Computed values

formula & space group & case & expt. & theory & remark & result \\
\hline
Sc₃BiO₄Se₂ & No. 38 & - & - & GGA-PBEsol & - & volume 15.5 Å³/atom \\
Al2InGa3Sb6 & Cm & neutral In-on-Sb antisite (site 3 of 4), 36-atom cell, from the pure elements & - & GGA-PBEsol & - & formation energy 1.56 eV \\
Cd₃Br₄Cl₂ & No. 2 & 2D sheet, 1 layer & - & r2SCAN+D4 & - & electron affinity 3.62 eV \\
Sn₄PbS₃Te₂ & No. 160 & - & - & GGA-PBE & - & lattice constant a 4.315 Å; lattice constant c 53.10 Å; density 6.013 g/cm³; mean distance to the nearest neighbour 2.971 Å; shortest distance between two atoms 2.867 Å \\
Cr₂BrCl₅ & - & 2D sheet & - & GGA-PBE & doubtful & electron affinity 4.54 eV \\
In₃Ga₃Al₂N₈ & No. 8 & - & - & HSE03 & - & calculated band gap 1.66 eV \\
Si₇C & No. 115 & - & - & GGA-PBEsol & - & density of states within about 0.4 eV of the Fermi level 0.091 states/eV per atom \\
PtPdSe4 & P21/c & (010) surface, 8.7 Å film & - & GGA-PBEsol & - & surface energy 0.40 J/m2 \\
SnSi₂Ge & No. 156 & - & - & GGA-PBEsol & doubtful: it includes the strain energy of another functional's geometry & energy of mixing from SnGe3 and SnSi3 in the P3m1 structure 17.02 meV/atom \\
NiAs-type chromium antimonide & - & - & volume = 19.88 Å³/atom (diffraction) & GGA-PBEsol & - & volume 19.3 Å³/atom \\
Sr₂HfZrO₆ & No. 14 & (001)-oriented surface, 8.8 Å film & - & HSE06@PBE & - & ionization energy 6.97 eV \\
cubic YSn₃ & - & (111)-oriented surface, 13.4 Å film & - & r²SCAN & doubtful & density of states within about 0.2 eV of the Fermi level 0.519 states/eV per atom \\
WMoO5 & Amm2 & (010) surface, 7.5 Å film & - & GGA-PBEsol & - & surface energy 0.88 J/m2 \\
SnGeSiN₄ & No. 6 & neutral Ge_Si (site 1 of 2), 28-atom cell, from the pure elements & - & r²SCAN & - & formation energy 2.45 eV \\
InSbSeTe₂ & No. 160 & 2D sheet, 1 layer & - & PET-OMat-S+D3(BJ) (machine-learned potential) & - & formation energy -0.15 eV/atom \\
CSi₂N₄ & No. 11 & (010)-oriented surface, 6.9 Å film & - & GGA-PBEsol & - & mean distance to the nearest neighbour 1.528 Å; distance between the film's outermost nuclei 5.906 Å; shortest distance between two atoms 1.278 Å \\